Calculations on LaRu4P12 [Im-3] with optB88-vdW yield a cell length a of 8.144 Å. Experimentally, LaRu4P12 (Im-3) has a = 8.056 Å (filled skutterudite, Sn flux grown).
Calculations on 3R-CuInO2 with PBEsol (remark: the highest polar mode's) yield a transverse optical phonon frequency at the Γ point of 617 1/cm.
With vdW-DF-cx, we obtain for SrZrO3 [Pnma] a heat of formation of -3.46 eV/atom. In experiments on it, the formation enthalpy is -1768 kJ/mol, or -3.664 eV/atom (orthorhombic perovskite, powder, 298.15 K, emf third-law analysis combined with binary oxide data).
Calculations on antifluorite Be2C with vdW-DF3-opt2 yield a compression modulus of 205 GPa.